Computed values

Within modified Tersoff (force field), hexagonal diamond Si (P63/mmc) (+1% uniaxial strain along [0001]) is found to have a lowest optical phonon frequency at Γ (imaginary shown as negative) of 186.8 cm^-1. Within PET-MAD-S 1.6 (machine-learned potential), BaCaAu2Sb2 (P-3m1, #164) is found to have a lowest optical phonon frequency at Γ (imaginary shown as negative) of 45.46 cm^-1. Within DD-RSH-CAM, Ag2GaBSSe3 (P1, #1) is found to have a calculated smallest valence-to-conduction band gap at the same k-point of 2.512 eV. hexagonal Al4SiC4 ((0001) in-plane biaxial strain of +1.5%) was studied in HSE06, where its calculated Eg equals 1.94 eV. When unstrained Al4SiC4 (hexagonal wurtzite-type Al4SiC4, P63mc) is measured, the band gap is 2.5 eV (phase modulated spectroscopic ellipsometry). BeCd3Te4 (Cm) was studied in r2SCAN, where its mean interatomic distance between cadmium and its 4 nearest neighbouring atoms equals 2.823 angstrom. Within PBEsol, Fe3PbSn2 (P6/mmm, #191) (remark: not the ground state) is found to have a lowest optical phonon frequency at Γ (imaginary shown as negative) of 72.54 cm^-1. Ni2In3 (P-3m1, #164) (-0.8% [11-20] uniaxial strain) was studied in r2SCAN, where its average volume per atom equals 17.5 Å³/atom. Experiment gives unstrained Ni2In3 (P-3m1) a volume of 17.65 Å³/atom (diffraction). Within HSE06+BSE, Li3ClBr2 (Imm2) is found to have a binding energy of the first direct exciton of 0.850 eV, a first bright exciton energy EX of 5.473 eV and a n_BSE(589 nm) of 1.816.